DFT results

PBEsol gives AlBP₂ [R3m, rhombohedral] (+0.8% [0001] uniaxial strain) a polycrystalline shear modulus in the Voigt-Reuss-Hill approximation of 72.39 GPa, a Hill-averaged Young's modulus of 176.8 GPa, a stiffness matrix element C11 of 198.2 GPa, a stiffness matrix element C12 of 47.07 GPa and a stiffness matrix element C13 of 48.93 GPa.
rSCAN predicts that tetragonal GeS2 [I-42d] (remark: doubtful) has a harmonic mean of the directional hole effective masses of 0.632 m0.
PBEsol gives LiKS [P4/nmm, tetragonal] a polycrystalline shear modulus in the Voigt-Reuss-Hill approximation of 19.16 GPa, a Hill-averaged Young's modulus of 47.53 GPa, a stiffness matrix element C11 of 61.95 GPa, a stiffness matrix element C12 of 12.18 GPa and a stiffness matrix element C13 of 20.32 GPa.
PBEsol gives Ga4NAs3 [P-43m] a bulk modulus B of 84 GPa.
PBE predicts that wurtzite ZnO [P63mc] (at 2 GPa) has a harmonic mean of the directional hole effective masses of 0.414 m0. In the lab, ZnO (wurtzite, P63mc) at ambient pressure shows a hole mass of 0.59 m_e.
HSE06@PBE gives fluorite-type BaCl₂ a computed minimum vertical band gap of 6.958 eV.
PET-OMAD-S (machine-learned potential) gives Al [Fm-3m] (-1% biaxial strain in the (110) plane) an E(ε) − E(0) of 1.485 meV/atom and a mean in-plane stress σ∥ (positive = tensile) of -1.483 GPa.
PBEsol gives w-InN (+1.2% (0001) biaxial strain) a (0001) out-of-plane strain of -0.978 %.
PBEsol predicts that InCuNi [I4mm, tetragonal] has a ρ × λ (directional average) of 7.717 10⁻¹⁶ Ω m², a ρλ perpendicular to the c-axis of 7.865 10⁻¹⁶ Ω m², a ρλ figure of merit for c-axis transport of 7.437 10⁻¹⁶ Ω m² and a Hill-averaged Poisson ratio of 0.407.
PBEsol gives hexagonal delafossite CuYO₂ (remark: without LO-TO splitting) a highest Γ-point phonon frequency of 730 cm-1.
PBEsol predicts that rock-salt RbBr [Fm-3m] has a volume of 40.1 Å³ per atom. As measured, RbBr (Fm-3m) has a volume of 40.65 Å³/atom (diffraction).
rSCAN predicts that AlGa2P2As [I-4m2] has a computed Eg of 1.77 eV.